When Sc8Zr2LiZn in I4/mmm is calculated with MACE-MPA-0 (machine-learned potential), the V/N is 22.6 Å³/atom.
When Pd7Ga in Fm-3m is calculated with DFT-r2SCAN, the V/N is 14.8 Å³/atom.
We ran DFT-HSE06 on Cs3NaTe in Pm-3m and found that its V/N is 81.9 Å³/atom.
When unstrained NiO (Fm-3m) is measured, the volume is 9.11 Å³/atom (diffraction). We ran r2SCANh on nickel monoxide in R-3m (-1% uniaxial strain along [1-100]) and found that its V/N is 9.0 Å³/atom.
We ran DFT-PBEsol on Cd5Hg3S8 in P3m1 (-1% biaxial strain in the (0001) plane) and found that its V/N is 24.7 Å³/atom.
We ran DFT-r2SCAN on Mg2SeTe in P3m1 (at 3 GPa) and found that its V/N is 28.0 Å³/atom.
When CuAlSn2O6 in R3 is calculated with DFT-PBEsol, the V/N is 10.9 Å³/atom.
We ran DFT-HSE06 on Gd3RbTl2S6 in C2/m and found that its V/N is 27.4 Å³/atom.
We ran Hartree-Fock on AgZn2GaSe4 in I-42m (+2.4% uniaxial strain along [110]) and found that its V/N is 26.6 Å³/atom.
We ran DFT-r2SCAN on ZnSc2InN in P4/mmm and found that its V/N is 16.7 Å³/atom.
We ran r2SCAN+D3(BJ) on AlS in R-3m and found that its V/N is 21.7 Å³/atom.
We ran PET-OMat-S+D3(BJ) (machine-learned potential) on LuCuO2 in P63/mmc and found that its V/N is 14.2 Å³/atom.
When In4AlSb3P2 in Cm (+0.5% biaxial strain in the (001) plane) is calculated with DFT-PBEsol, the V/N is 29.6 Å³/atom.
We ran HISS on Ga3B4P7 in I-4m2 (-1% biaxial strain in the (100) plane) and found that its V/N is 14.6 Å³/atom.
When Zr2Cu4ZnAl in P-3m1 is calculated with DFT-r2SCAN, the V/N is 15.2 Å³/atom.
When Y3AgGa2 in P4/mmm is calculated with PET-OMat-S (machine-learned potential), the V/N is 23.3 Å³/atom.